Calculated properties

optB86b-vdW run on CaPb2O2Br2 (C2/m) finished: mean atomic volume = 24.1 Å3/atom
r2SCAN run on MgCo (Fd-3m) finished: mean atomic volume = 15.2 Å3/atom [experiment: volume = 15.57 Å³/atom (diffraction)]
r2SCAN+U run on RaCd2V2O8 (I4_1/acd) finished: mean atomic volume = 14.7 Å3/atom
r2SCAN+rVV10 run on Hg8Zn3FeTe12 (P1) finished: mean atomic volume = 32.3 Å3/atom
r2SCAN run on DyTl (Pm-3m) finished: mean atomic volume = 26.7 Å3/atom [experiment: volume = 26.22 Å³/atom (diffraction)]
r2SCAN+U+rVV10 run on MnGe2Se4 (C2/m) finished: mean atomic volume = 25.4 Å3/atom
r2SCAN run on TaNiP2 (Pnma) finished: mean atomic volume = 13.6 Å3/atom
r2SCAN+rVV10 run on ordered CeSe0.5S0.5 (P4/mmm) finished: mean atomic volume = 25.6 Å3/atom